First-principles data

* K2HfWO6 [Fm-3m, No. 225]: r2SCAN50 average volume per atom 12.5 A^3/atom
* AlB2-type HfB2 [P6/mmm, No. 191], under uniaxial strain of +1.5% in the [11-20] direction: HSE average volume per atom 10.0 A^3/atom [measured: unstrained HfB2 (P6/mmm): volume = 9.90 Å³/atom (diffraction)]
* PbSn4O9 [C2, No. 5]: r²SCAN average volume per atom 15.7 A^3/atom
* VNbMoP3 [R3, No. 146], +1.6% biaxial strain parallel to (0001): r²SCAN average volume per atom 14.9 A^3/atom
* SrAu5 [F-43m, No. 216]: optB88-vdW average volume per atom 21.0 A^3/atom [measured: SrAu5 (P6/mmm): volume = 21.10 Å³/atom (diffraction)]
* CsLuSe2 [P6_3/mmc, No. 194]: rMS-RPBEl average volume per atom 32.5 A^3/atom
* LaIrAl [P-62m, No. 189]: SevenNet-0 (machine-learned potential) average volume per atom 21.1 A^3/atom
* HfTaCu [P4/mmm, No. 123]: HSE12+SOC average volume per atom 17.6 A^3/atom
* NaTlTe2 [P-4m2, No. 115]: PET-MAD-S 1.6 (machine-learned potential) average volume per atom 39.6 A^3/atom
* K2TlVSe4 [I-42m, No. 121], at a pressure of 1.5 GPa: r²SCAN average volume per atom 28.6 A^3/atom
* BaPdZn2In [Imm2, No. 44], at a pressure of 2 GPa: GGA-PBEsol average volume per atom 21.9 A^3/atom
* KRbLaYTe3S [Pm, No. 6]: GGA-PBEsol average volume per atom 34.8 A^3/atom
* NbHfB2 [Amm2, No. 38]: LDA average volume per atom 11.7 A^3/atom
* BaCaSb [P4/nmm, No. 129]: r²SCAN average volume per atom 37.3 A^3/atom
* Ca6AlGa3As8 [P1, No. 1]: r²SCAN average volume per atom 24.2 A^3/atom
* Rb2Ag2TiSe4 [C222, No. 21]: GGA-PBEsol average volume per atom 27.8 A^3/atom
* Bi2O2Te [I4/mmm, No. 139], -1.6% biaxial strain parallel to (110): HSE average volume per atom 19.6 A^3/atom
* Na3TeO3F3 [R3, No. 146], at a pressure of 3 GPa: HSE average volume per atom 12.8 A^3/atom
* Cd4TaNbN6 [C2, No. 5]: r2SCAN+rVV10 average volume per atom 14.4 A^3/atom
* CdAg2SnS4 [I-4]: r2SCAN+rVV10 average volume per atom 24.2 A^3/atom
* In2AlNSb2 [I-4m2, No. 119]: rSCAN average volume per atom 25.7 A^3/atom
* Hf3TaAl2 [P-3m1, No. 164]: GGA-PBEsol average volume per atom 18.6 A^3/atom
* Al2TaNbO8 [Immm]: HSE average volume per atom 10.3 A^3/atom
* Zr2CuAl [I4/mmm, No. 139]: GGA-PBEsol average volume per atom 17.7 A^3/atom
* Be2SSe [P-4m2, No. 115], at a pressure of 4.5 GPa: r²SCAN average volume per atom 15.1 A^3/atom
* Mg2Sn2P3As [C2]: GGA-PBEsol average volume per atom 25.5 A^3/atom
* In2AlBAs4 [Amm2, No. 38]: r2SCAN+rVV10 average volume per atom 22.8 A^3/atom
* V3Cu2 [I4/mmm, No. 139]: SevenNet-l3i5 (machine-learned potential) (remark: doubtful: it relaxed to a cell whose proportions differ from the given one's by over 8%) average volume per atom 13.0 A^3/atom
* MoPt2S6 [C2/m]: rVV10 average volume per atom 20.4 A^3/atom
* MgBi2O6 [P-31m, No. 162]: GGA-PBEsol average volume per atom 12.9 A^3/atom
* SrCd2Al3 [P6/mmm, No. 191]: PET-OMAD-S (machine-learned potential) average volume per atom 22.0 A^3/atom
* HfNb3Ru2 [P4/mmm, No. 123]: HISS average volume per atom 17.1 A^3/atom